With hybrid DFT (HSE06), we obtain for LiYb2Cl5 [C2/c] a calculated band gap of 3.89 eV.

With r²SCAN+rVV10, we obtain for Bi4CdSe7 [P-3m1, No. 164] a calculated band gap of 0.66 eV.

Calculations on Ga4O9V2 [P-3c1, No. 165] with hybrid DFT (HSE06) yield a calculated band gap of 2.49 eV.

Calculations on beta-NaFeO2-type lithium indium disulfide with HSE06 with spin-orbit coupling yield a calculated band gap of 3.33 eV. Experiment gives it a band gap of 3.57 eV (orthorhombic wurtzite-type (beta-NaFeO2 type), single crystal, 300 K, optical absorption edge).

Calculations on MoN2Ti [Pmmn, No. 59] with hybrid DFT (HSE06) yield a calculated band gap of 0.00 eV.

Calculations on AsBe36C36N71 [Fmm2, No. 42] with hybrid DFT (HSE06) yield a calculated band gap of 3.75 eV.

Calculations on Hf5Ru3 [P4/mmm, No. 123] with DFT (r2SCAN) yield a calculated band gap of 0.00 eV.

Calculations on AgZnGaS3 [Cm] with an optimally tuned hybrid with spin-orbit coupling yield a calculated band gap of 2.37 eV.